Simulation summary

| formula | symmetry | functional | volume per atom [Å³ per atom] | measured |
|---|---|---|---|---|
| filled skutterudite CeFe4P12 | No. 204 | r2SCAN0 | 13.6 | - |
| CrB-type NbB | No. 63 | revPBE+D3 | 11.0 | volume 11.39 Å³/atom (diffraction) |
| Cs2AgBiCl6 double perovskite | No. 225 | PBE+D3 | 31.5 | volume 31.43 Å³/atom (293 K, diffraction) |
| lawrencite (FeCl2) | - | PBE+U | 26.1 | volume 21.91 Å³/atom (diffraction) |